{"compound": "PdCu2", "space_group": "C2/m, No. 12", "system": "at 8 GPa", "method": "optPBE-vdW", "volume per atom [Å^3/atom]": 13}
{"compound": "NiB4", "space_group": "R-3m", "method": "MACE-MPA-0 (machine-learned potential)", "elastic stiffness constant C44 [GPa]": 154.7, "ν_VRH": 0.254, "longitudinal sound speed in the polycrystalline material [km/s]": 9.351, "transverse elastic wave velocity in the polycrystal [km/s]": 5.373, "elastic Debye temperature θ_D [K]": 913.6}
{"compound": "MgPt6Si", "space_group": "P4/mmm, No. 123", "method": "HSE03+SOC", "volume per atom [Å^3/atom]": 15}
{"compound": "Zr2NiAg", "space_group": "Fm-3m", "method": "PET-OMat-S (machine-learned potential)", "remark": "without LO-TO splitting", "top zone-centre optical mode [cm⁻¹]": 173}
{"compound": "TaV2", "space_group": "I4/mmm, No. 139", "system": "on the lattice of ZrV2", "method": "PBEsol", "remark": "doubtful", "basal-plane resistivity due to electron-phonon scattering at 300 K [μΩ·cm]": 39.70, "e-ph resistivity at 300 K (I ∥ c) [μΩ·cm]": 78.85, "total EPC strength λ": 1.452, "electron MFP at 300 K [nm]": 1.343}
{"compound": "InGaSTe", "space_group": "Pm", "system": "-2% biaxial strain in the (001) plane", "method": "PBEsol", "remark": "doubtful", "direction-averaged optical dielectric constant": 15.47, "directionally averaged long-wavelength refractive index": 3.934}
{"compound": "α-SnS", "space_group": "Pnma, No. 62", "system": "-1.5% biaxial strain in the (001) plane", "method": "QSGW", "theoretical VBM–CBM gap [eV]": 1.4, "observed": "unstrained SnS (alpha-SnS, orthorhombic Pnma): band gap 1.05 eV"}
{"compound": "TiPtS3Te", "space_group": "P3m1, No. 156", "method": "rVV10", "bulk modulus B_0 [GPa]": 43}
{"compound": "Na2IrNi", "space_group": "R3m, No. 160", "method": "HSEsol", "total magnetic moment per atom [μB per atom]": 0.3}
{"compound": "Sc4PAsSb2", "space_group": "P2/m", "method": "HSE06", "density of states within about 0.4 eV of the Fermi energy [states/eV per atom]": 0.125, "G_Hill [GPa]": 49.94, "E_Hill [GPa]": 124.9, "ν_VRH": 0.251, "longitudinal sound speed in the polycrystalline material [km/s]": 5.509, "transverse elastic wave velocity in the polycrystal [km/s]": 3.178}
{"compound": "As2GeO5", "space_group": "Cmc2_1, No. 36", "method": "LC-ωPBE", "theoretical VBM–CBM gap [eV]": 9.2}
{"compound": "Ag4IClBr2", "space_group": "I-4", "method": "LDA", "electron effective mass m* [m₀]": 0.19}
{"compound": "LiNi", "space_group": "R-3m, No. 166", "method": "optB86b-vdW", "remark": "doubtful: the average over energy may be far from the value at the Fermi level itself, and can even change the other way", "density of states within about 0.2 eV of the Fermi energy [states/eV per atom]": 0.891}
{"compound": "KNaTl2I4", "space_group": "P2/m", "method": "GW (G₀W₀@r2SCAN)", "theoretical VBM–CBM gap [eV]": 4.5}
{"compound": "KAuC2", "space_group": "P4_2/mmc, No. 131", "method": "LDA", "E_form [eV atom⁻¹]": 0.3}
{"compound": "BeZnS2", "space_group": "P3m1", "system": "-3% uniaxial strain along [1-100], other dimensions held", "method": "HSE06", "theoretical VBM–CBM gap [eV]": 3.9}